Calculations on Pb substituting for Sn (site 3 of 4) in Au3Cu5Sn8 [P2/m] (1 in 16) with DFT (r2SCAN) yield a lattice constant a of 5.225 Å, a lattice constant b of 4.220 Å, a lattice constant c of 14.74 Å, a mean distance from the doped site to its 6 nearest neighbours of 2.870 Å and a change in volume per atom of 0.707 %. With DFT (PBEsol), we obtain for Pd2Ga [#62] a lattice constant a of 5.468 Å, a lattice constant b of 4.048 Å, a lattice constant c of 7.777 Å, a density of 10.90 g/cm³, a mean distance to the nearest neighbour of 2.544 Å and a shortest distance between two atoms of 2.538 Å. Experiment gives it a = 5.493, b = 4.064, c = 7.814 Å (diffraction, on the paper's own axes). Calculations on thortveitite-type Cd2As2O7 [C2/m] with DFT (PBE) yield a lattice constant a of 7.114 Å, a lattice constant b of 9.216 Å, a lattice constant c of 4.951 Å, a density of 5.095 g/cm³, a mean distance to the nearest neighbour of 1.815 Å and a β of the conventional cell of 102.2 °. Experiment gives it a = 6.945, b = 9.037, c = 4.853 Å (X-ray diffraction, on the paper's own axes). With DFT (PBE), we obtain for germanium antimonide [#194] a lattice constant a of 4.014 Å, a lattice constant c of 7.146 Å, a density of 6.474 g/cm³, a mean distance to the nearest neighbour of 2.926 Å and a mean distance from Ge to its 6 nearest neighbours of 2.926 Å. Calculations on ordered Cd0.5Hg0.5S0.5Se0.5 [#160] with DFT (PBEsol) yield a lattice constant a of 4.234 Å and a lattice constant c of 20.75 Å. With DFT (PBE), we obtain for A15 Zr3Au [Pm-3n] a lattice constant a of 5.523 Å. In the lab, it shows a = 5.482 Å (A15). With DFT (PBE), we obtain for HgZn2S2Se [#156] a lattice constant a of 4.003 Å and a lattice constant c of 20.22 Å. With DFT (PBE), we obtain for platinum diarsenide [#164] a lattice constant a of 3.638 Å, a lattice constant c of 4.972 Å, a density of 10.05 g/cm³, a mean distance to the nearest neighbour of 2.549 Å and a shortest distance between two atoms of 2.549 Å. In experiments on PtAs2 (sperrylite, Pa-3), the density is 10.6 g/cm³ (natural mineral). Calculations on InGaNAs [P3m1] with DFT (PBE) yield a lattice constant a of 3.704 Å, a lattice constant c of 6.637 Å, a density of 5.760 g/cm³, a mean distance to the nearest neighbour of 2.279 Å and a shortest distance between two atoms of 2.188 Å. With DFT (PBE), we obtain for TiW4 [#12] a lattice constant a of 13.04 Å, a lattice constant b of 4.486 Å, a lattice constant c of 2.773 Å, a density of 16.20 g/cm³, a mean distance to the nearest neighbour of 2.730 Å and a β of the conventional cell of 98.11 °. With DFT (PBE), we obtain for Li4GeS3O [Cmc21] a lattice constant a of 9.502 Å, a lattice constant b of 8.784 Å and a lattice constant c of 7.120 Å. Calculations on copper replacing ruthenium in RuIrCo3 [#8] (25% Cu substitution) with DFT (PBEsol) yield a lattice constant a of 8.362 Å, a lattice constant b of 2.576 Å, a lattice constant c of 6.204 Å, a mean distance from the doped site to its 12 nearest neighbours of 2.548 Å and a change in volume per atom of -0.377 %.